DFT results

(010) Sn2Nb surface (space group Fddd, No. 70), d_slab = 5.0 Å by PBE => density of states within about 0.2 eV of the Fermi energy 0.724 states/eV per atom
ordered Ta0.4Nb0.6N (space group P-6m2, No. 187), C(N) (next to 3 Nb and 3 Ta), 6.67% C substitution by PBEsol (remark: doubtful) => density of states within about 0.4 eV of the Fermi energy 0.183 states/eV per atom
(001) rocksalt MgS surface (space group Fm-3m, No. 225), d_slab = 7.8 Å by r2SCAN (remark: doubtful: it includes the strain energy of another functional's geometry) => E_surf 0.52 J/m2
Pb2ZrTiO6 (space group Amm2), (010) surface, 8.0 Å film by PBEsol => valence band maximum below the vacuum level 5.45 eV
Al3BAs4 (space group P-43m, No. 215) by PET-OMat-S (machine-learned potential) => V/N 21.0 A^3/atom
(11-20) AlBAsSb surface (space group R3m, No. 160), d_slab = 3.9 Å by HSE06 => valence band maximum below the vacuum level 5.71 eV
ordered GaSe0.5S0.5, V(Ga)^{0} (next to 1 Ga and 3 S) in a sheet, 36-atom simulation cell, with respect to the elemental phases by SevenNet-l3i5 (machine-learned potential) => formation energy E_f 2.04 eV
Mo2S3Se (space group P3m1), neutral Se vacancy, 24-atom cell by HSEsol => calculated maximum gap around the Fermi energy 0.781 eV, calculated E_LUMO − E_HOMO 0.781 eV; vs experiment: Mo2S3Se (alloy, P63/mmc): optical gap 1.79 eV (1 layer, photoluminescence)
GaS, Ga(S)^{0} in a sheet, 36-site supercell by HSE06 => calculated maximum gap around the Fermi energy 0.991 eV, calculated E_LUMO − E_HOMO 0.277 eV, maximum local spin moment 0.185 Bohr magnetons
Hf3C2N (space group I4/mmm, No. 139), C(N)^{0}, 30-site supercell by PBEsol => mean outward relaxation of the nearest neighbours around the defect -0.009 Å, maximum displacement of a host atom from its unrelaxed position 0.011 Å
InAlSc6N8 (space group Pmm2, No. 25) by r2SCAN => average electron effective mass 0.30 m_e
(110) chalcopyrite InCuSe2 surface, d_slab = 8.2 Å by PBEsol => valence band maximum below the vacuum level 5.05 eV; vs experiment: InCuSe2 (I-42d): ionisation energy 5.65 eV (single crystal, (011) face, photoelectron spectroscopy)
ordered CdTe0.75Se0.25 (space group R3m, No. 160), V(Cd)^{0} (site 1 of 2), -3% biaxial (111) strain, 32-atom supercell, elemental reference states by LDA (remark: doubtful) => formation energy E_f 1.69 eV
PtNiGeSi (space group Pmm2) by PBEsol => transverse elastic wave velocity in the polycrystal 2.337 km s⁻¹, Debye temperature derived from elastic moduli 326.9 K
MoWSSe3 (space group P3m1, No. 156), Sb(Mo), 1 in every 4 substituted by PBE+D3(BJ) => unit cell dimension a 3.317 Å, length of lattice vector c 12.50 Å, avg. dopant–NN distance (6 neighbors) 2.669 Å, volumetric strain based on volume per atom 3.561 %
Sn2ZrHfSe8, 2D sheet by MS2 (remark: doubtful: it includes the strain energy of another functional's geometry) => E_f -0.84 eV atom⁻¹